Computed values

Compound & Symmetry & Case & Functional & Remark & Result & experimental value \\
\hline
Hg$_{5}$S$_{3}$Se$_{2}$ & R3m & - & DFT (PBEsol) & - & average volume per atom 26.7 Å^3/atom & - \\
rock-salt HfN & - & - & DFT (PBE) & doubtful & Fermi velocity averaged over the Fermi surface 10.64 10⁵ m/s & - \\
NiCo$_{2}$SiGe & P$\bar{6}$m2 & (0001)-plane biaxial strain: -1.5% & DFT (PBE) & - & unit-cell parameter a 3.733 Å; lattice constant c 5.032 Å; calculated density 7.583 g/cm³; average nearest-neighbor distance 2.351 Å; shortest Ge–neighbor distance in the first coordination shell 2.486 Å; longest Ge bond length in the first coordination shell 2.516 Å & - \\
Bi$_{2}$SeTe$_{2}$ & - & two-dimensional crystal & PET-MAD-S 1.6 (machine-learned potential) & - & average in-plane Young's modulus of the sheet 45.88 N/m & - \\
SrAg$_{2}$Si$_{2}$ & I4/mmm & pressurized to 3 GPa & DFT-LDA & - & average volume per atom 18.6 Å^3/atom & SrAg2Si2 (I4/mmm) at ambient pressure: volume 20.11 Å³/atom (diffraction) \\
Hf$_{4}$Ni$_{3}$As$_{6}$P$_{2}$ & P$\bar{4}$m2 & - & DFT (PBE) & - & average volume per atom 16.4 Å^3/atom & - \\
NaBiTi$_{2}$O$_{6}$ & P4mm & - & DFT (PBE) & - & unit-cell parameter a 5.362 Å; lattice constant c 4.617 Å; calculated density 5.301 g/cm³; average nearest-neighbor distance 1.958 Å & Na0.5Bi0.5TiO3 (alloy, rhombohedral perovskite, R3c): density 6.01 g/cm³ (ceramic, X-ray density, powder XRD Rietveld) \\
CoCl$_{2}$ & - & two-dimensional crystal, isotropic in-plane strain of +2.4% & DFT (PBE) & - & minimum optical phonon frequency ω$_{min}$ at the Γ point (imaginary modes negative) 146.7 cm⁻¹ & - \\